CaCN$_2$ (Pnma, No. 62) / r²SCAN / formation energy: -1.02 eV/atom [measured: CaCN2 (R-3m): formation enthalpy -351 kJ/mol, or -0.9095 eV/atom (powder, 298 K, quoted from Barin's thermochemical tables)]
SrRhPtSi$_2$ (I$\bar{4}$m2, No. 119) / r²SCAN / formation energy: -0.94 eV/atom
Mg$_4$Au$_3$Zn (P4/mmm, No. 123) / r²SCAN / formation energy: -0.48 eV/atom
Pb$_4$TeBr$_6$ (Cm, No. 8) / r2SCAN+rVV10 / formation energy: -0.93 eV/atom
La$_5$Al$_3$ (I4/mcm, No. 140) / r²SCAN / formation energy: -0.32 eV/atom
Ge$_2$S$_3$I$_2$ (P$\bar{3}$, No. 147) / r2SCAN+rVV10 / formation energy: -0.36 eV/atom
C11H8AgN5O3 (P-1) / r2SCAN+rVV10 / formation energy: 0.00 eV/atom
Cu$_2$AuGa$_2$ (C2/m, No. 12) / r²SCAN / formation energy: -0.06 eV/atom
GdCu2Sn2 (P4/nmm) / r²SCAN / formation energy: -0.37 eV/atom
EuZnIO6 (P312) / r²SCAN / formation energy: -1.48 eV/atom
KPu$_2$F$_8$ (C2/m, No. 12) / r2SCAN+U / formation energy: -3.90 eV/atom
SrPdNpO$_6$ (P$\bar{3}$1c, No. 163) / r²SCAN / formation energy: -2.29 eV/atom
ZrTi3Pd2 (P4mm) / r²SCAN / formation energy: -0.45 eV/atom
La$_8$Ga$_2$Bi (C2/m, No. 12) / r²SCAN / formation energy: -0.46 eV/atom
C20H26FNO2 (P1) / r2SCAN+rVV10 / formation energy: -0.20 eV/atom
Hf$_4$InSnC$_2$ (P$\bar{6}$m2, No. 187) / r²SCAN / formation energy: -0.83 eV/atom
AgFe$_2$I$_6$Cl$_2$ (P$\bar{3}$, No. 147) / r2SCAN+U+rVV10 / formation energy: -0.33 eV/atom
Ti5Ni3 (I4/mcm) / r²SCAN / formation energy: -0.26 eV/atom
NpOBr (R$\bar{3}$m, No. 166) / r2SCAN+rVV10 / formation energy: -2.86 eV/atom
Ni5B2P (I4/mcm) / r²SCAN / formation energy: -0.36 eV/atom
Mg$_3$Ag$_4$In (R$\bar{3}$m, No. 166) / r²SCAN / formation energy: -0.19 eV/atom
Ti4Rh3Pd2 (C2/m) / r²SCAN / formation energy: -0.66 eV/atom
K2Na2NbW3O12 (Pmm2) / r2SCAN+U / formation energy: -2.37 eV/atom
La$_8$PdIn$_2$ (Immm, No. 71) / r²SCAN / formation energy: -0.39 eV/atom